DFT results

HSE06@PBE predicts that a (1 1 0) slab of ordered Al0.5In0.5N in P4/mmm (4.4-Å-thick slab) has a theoretical bandgap of 1.11 eV. Experiment gives Al0.5In0.5N (alloy, wurtzite, P63mc) an optical gap of 2.56 eV (film, sputtered on sapphire, degenerate n-type 10^20-10^21 cm-3, Burstein-Moss shifted).
DFT (PBE) gives a 2D sheet of ordered GeSe0.75S0.25 a theoretical bandgap of 1.20 eV.
PBE+D3(BJ) gives a 2D sheet of BiSbTe3 in R3m (1L) a theoretical bandgap of 0.83 eV.
HSE06@PBE gives a (0 1 0) slab of ordered In0.4Ga0.2Al0.4As in Cm (8.3-Å-thick slab) a theoretical bandgap of 1.74 eV.
DFT (PBE) predicts that a (0 0 1) slab of bcc Nb (6.6-Å-thick slab) has a theoretical bandgap of 0.00 eV. In the lab, bulk Nb (Im-3m) shows a band gap of 0 eV (a metal, no gap).
B3LYP predicts that α-cristobalite-like CO2 has a theoretical bandgap of 9.16 eV.
PBE0@PBE predicts that Bi2Se3 in C2/m has a theoretical bandgap of 1.10 eV. Experimentally, Bi2Se3 (tetradymite type, R-3m) has a band gap of 0.28 eV.
B3LYP gives ordered In0.5Al0.25Ga0.25S0.25Se0.75 in P3m1 a theoretical bandgap of 1.95 eV.
TASK gives HfO8Si2Sn in Immm a theoretical bandgap of 4.32 eV.
GW (G0W0@PBE) predicts that ordered MgSi0.5Ge0.5P2 in I-4 has a theoretical bandgap of 2.07 eV.
HSE06@PBE predicts that a 2D sheet of ordered In0.5Ga0.5S0.5Se0.5 in P3m1 (1L) has a theoretical bandgap of 2.13 eV.
DFT (PBEsol) gives a (0 0 1) slab of O3SiZn in C2/m (5.5-Å-thick slab) a theoretical bandgap of 2.51 eV.
DFT (PBEsol) gives a (0 1 0) slab of MgO2Sn in P2_1/m (5.3-Å-thick slab) a theoretical bandgap of 1.45 eV.
hybrid DFT (HSE06) predicts that a sheet of Al2SeS has a theoretical bandgap of 2.59 eV.
DFT (LDA) predicts that a (11-20) slab of CoFeSi4 in R-3m (7.6-Å-thick slab) (remark: doubtful) has a theoretical bandgap of 0.00 eV.
HSEsol predicts that a (11-20) slab of CdPbSeTe in R3m (4.3-Å-thick slab) has a theoretical bandgap of 2.16 eV.
HSE06@PBE gives a (0 0 1) slab of stishovite (O2Si) in P4_2/mnm (4.0-Å-thick slab) a theoretical bandgap of 3.84 eV. In experiments on bulk O2Si (P42/mnm), the optical gap is 8.75 eV (single crystal, 290 K, optical absorption threshold).
DFT (PBEsol) predicts that a (11-20) slab of ordered LiTa0.5Nb0.5O3 in R-3 (10.3-Å-thick slab) has a theoretical bandgap of 3.12 eV.
PBE+D4+SOC predicts that the (100) surface of AlSb in Cmcm (8.2 Å film) has a theoretical bandgap of 0.00 eV. Experimentally, bulk AlSb (F-43m) has a band gap of 1.6 eV (300 K).
DFT (PBEsol) gives GaInMgO4 in R3m a theoretical bandgap of 2.06 eV.
hybrid DFT (HSE06) gives a (11-20) slab of Cr2SbTe in P-6m2 (6.0-Å-thick slab) a theoretical bandgap of 0.00 eV.
r2SCAN+rVV10 predicts that SiGe in C2/c has a theoretical bandgap of 0.00 eV. In experiments on Si0.5Ge0.5 (alloy, amorphous), the optical gap is 1.43 eV (film, hydrogenated a-Si,Ge:H, about 50 at.% Ge, magnetron sputtered, Tauc plot).
HSEsol gives 2H-WTe2 in P63/mmc a theoretical bandgap of 1.19 eV. In experiments on WTe2 (1T', 6-layer polytype), the band gap is 0.06 eV (quantum spin Hall monolayer on bilayer graphene/6H-SiC, ARPES).
PBE0@PBE gives WSSe in R3m a theoretical bandgap of 1.89 eV. Experimentally, WSSe (R3m) has an optical gap of 1.84 eV (film, 1 layer, photoluminescence band centre).
DFT (r2SCAN) predicts that Ag3NbSTe3 in R3m has a theoretical bandgap of 1.13 eV.
HSE06@PBE gives ordered AlSb0.5As0.5 in P-4m2 a theoretical bandgap of 1.29 eV.
hybrid DFT (HSE06) predicts that a 2D sheet of BrCl5Pb3 has a theoretical bandgap of 3.98 eV.
DFT (PBE) gives rock-salt BaS in Fm-3m a theoretical bandgap of 2.18 eV. When it is measured, the band gap is 3.8 eV (rock salt).
LAK predicts that a (1 1 0) slab of CNa in I4_1/acd (7.1-Å-thick slab) has a theoretical bandgap of 3.72 eV.
PBE0@PBE predicts that ilmenite-type O3SnZn has a theoretical bandgap of 3.80 eV. When it is measured, the optical gap is 3.7 eV (at an unstated temperature, by optical absorption).
HSE06@PBE predicts that the (11-20) surface of MgZnO2 in P3m1 (9.8 Å film) has a theoretical bandgap of 3.86 eV. Experiment gives Mg0.5Zn0.5O (alloy) a band gap of 4.5 eV (film, metastable solid solution).
DFT (PBEsol) predicts that a (0 1 0) slab of Ag2Al2Cu in Immm (5.9-Å-thick slab) has a theoretical bandgap of 0.00 eV.